Simulation summary

With GGA-PBE, we obtain for a sheet of HfS2 (on the lattice of HfSe2) a calculated band gap of 1.67 eV. With HSE06@PBE, we obtain for potassium hexabromoselenate (Fm-3m) a calculated band gap of 2.43 eV. With GW (G₀W₀@PBE), we obtain for Al2PAs (P-4m2) (+4.5% shear strain between [001] and [110]) a calculated band gap of 1.88 eV. Calculations on SrCaTi2O6 (P4/mmm) with SCAN yield a calculated band gap of 2.34 eV. With HSE06 hybrid DFT, we obtain for Pb10S9Se (C2/m) (uniaxial strain ∥ [001]: +4.5%) (remark: doubtful: the cell's symmetry or starting geometry may have kept it from a lower structure) a calculated band gap of 0.61 eV. With GW (G₀W₀@PBE), we obtain for Pb2SnTiO6 (P4mm) a calculated band gap of 3.26 eV. Calculations on potassium niobium oxide (P4mm) (uniaxial strain ∥ [110]: -0.75%) with GW (G₀W₀@PBE) yield a calculated band gap of 2.82 eV. With PBE0, we obtain for hafnium germanate (P-4m2) a calculated band gap of 3.12 eV. With mBJ, we obtain for calcite-type indium orthoborate (R-3c) ((10-10) biaxial strain, ε_∥ = -4.5%, ε_⊥ = 0) a calculated band gap of 5.70 eV. Experimentally, unstrained InBO3 (R-3c) has a band gap of 5.4 eV (powder). With rSCAN, we obtain for stannite Cu2ZnSiS4 (I-42m) a calculated band gap of 1.83 eV. As measured, Cu2ZnSiS4 (wurtz-stannite, Pmn21) has a band gap of 2.99 eV (indirect, E perpendicular to c, extrapolated to 0 K). With r2SCAN meta-GGA, we obtain for ScAlN2 (P3m1) a calculated band gap of 3.61 eV. With r2SCAN meta-GGA, we obtain for hcp palladium (P63/mmc) (at p = 6 GPa) a calculated band gap of 0.00 eV. Experiment gives Pd (Fm-3m) at ambient pressure a band gap of 0 eV (a metal, no gap). With GW (G₀W₀@PBE), we obtain for CaMg2Sb2 (P-3m1) (uniaxial strain ∥ [1-100]: +2.4%) a calculated band gap of 1.36 eV. With LAK, we obtain for NbTa5IrPt (Pmm2) (biaxial ε_∥ = +2%, (100) plane) a calculated band gap of 0.00 eV. With PBE0@PBE, we obtain for AuAg2Cl3 (Cmcm) a calculated band gap of 1.90 eV. Calculations on GeSi5 (P2/m) (at p = 1 GPa) with DFT-LDA yield a calculated band gap of 0.43 eV. Calculations on Sc2InN3 (C2/m) with GGA-PBE yield a calculated band gap of 0.85 eV. Calculations on Al4SbP3 (P-43m) (uniaxially strained by +2% along [001], zero transverse strain) with GGA-PBEsol yield a calculated band gap of 0.47 eV. Calculations on thortveitite-type indium germanate (C2/m) (biaxial ε_∥ = -1.5%, (001) plane) with HSE06@PBE yield a calculated band gap of 3.86 eV. Measurements on unstrained In2Ge2O7 (C2/m) find a band gap of 4.43 eV. Calculations on KYS2 (R-3m) (uniaxial strain ∥ [1-100]: -1.5%) with mBJ yield a calculated band gap of 3.34 eV. As measured, KYS2 (R-3m) has a band gap of 4.01 eV (doped, band edge in photoluminescence excitation). With r2SCAN meta-GGA, we obtain for cubic zinc sulphide a calculated band gap of 2.70 eV. In experiments on it, the band gap is 3.67 eV (cubic, 298 K). Calculations on InAl4GaN6 (P3m1) (+3% biaxial strain in the (10-10) plane) with GGA-PBE yield a calculated band gap of 1.22 eV. Calculations on Mn2PdNiSb2 (P-62m) with GGA-PBEsol yield a calculated band gap of 0.00 eV. Calculations on tantalum phosphide (P-62m) with GGA-PBEsol yield a calculated band gap of 0.00 eV. Experiment gives TaP (I41md) a band gap of 0 eV (metallic, no gap).